{"formula": "orthorhombic HfSi2C3", "sg": "#25", "xc": "PET-MAD-S 1.6 (machine-learned potential)", "bulk elastic modulus [GPa]": 189}
{"formula": "monoclinic Cu2ZnGeS3Te", "sg": "#8", "case": "applied [001]–[010] shear of +3%", "xc": "HSE06", "remark": "without LO-TO splitting", "top zone-centre optical mode [cm⁻¹]": 369}
{"formula": "Zn2GeO4", "sg": "Pbam", "experiment": "Zn2GeO4 (willemite, R-3): band gap = 4.6 eV", "xc": "optB86b-vdW", "theoretical direct gap Eg,dir [eV]": 1.685}
{"formula": "rhombohedral SnSi6C7", "sg": "#160", "xc": "GGA-PBEsol", "electron effective mass m* [m₀]": 0.42}
{"formula": "In2TeS", "sg": "Pmn21", "xc": "B3LYP", "theoretical direct gap Eg,dir [eV]": 2.261}
{"formula": "monoclinic WAs2", "sg": "#12", "case": "uniaxially strained by +3% along [010], zero transverse strain", "xc": "HSE06", "remark": "without LO-TO splitting", "top zone-centre optical mode [cm⁻¹]": 305}
{"formula": "triclinic Sn4Ge2Si3C3", "sg": "#1", "xc": "MACE-MPA-0 (machine-learned potential)", "VRH shear modulus G [GPa]": 29.31, "Hill-averaged Young's modulus [GPa]": 78.60, "frequency of the highest optical mode at Γ in the computed cell [cm⁻¹]": 492.1, "mixing energy relative to Ge2SiC and Sn2SiC in the R3m structure [meV atom⁻¹]": 7.051, "ν (Hill average)": 0.341, "Vickers hardness HV from an empirical formula [GPa]": 4.425}
{"formula": "cubic HgTe", "sg": "#216", "case": "under 2 GPa pressure", "experiment": "HgTe (F-43m) at ambient pressure: volume = 34.01 Å³/atom (diffraction)", "xc": "SCAN", "average volume per atom [Å³ per atom]": 32.6}
{"formula": "monoclinic AgHgInSe3", "sg": "#8", "xc": "LDA", "remark": "doubtful: it includes the strain energy of another functional's geometry", "E_f [eV atom⁻¹]": -0.29}
{"formula": "tetragonal CsNaHgS2", "sg": "#119", "xc": "GGA-PBEsol", "remark": "doubtful", "ε(0)": 15.6}
{"formula": "tetragonal LaHg3Al", "sg": "#107", "case": "(001) in-plane biaxial strain of +0.5%", "xc": "r2SCAN+SOC", "density of states within about 0.2 eV of the Fermi energy [states/eV per atom]": 0.405, "total energy per atom referenced to zero strain [meV atom⁻¹]": 0.355, "average in-plane stress (tensile positive) [GPa]": 0.482}
{"formula": "B2 CoGa", "sg": "#221", "xc": "LDA", "density of states within about 0.2 eV of the Fermi energy [states/eV per atom]": 0.684, "average Fermi velocity [10⁵ m/s]": 2.771}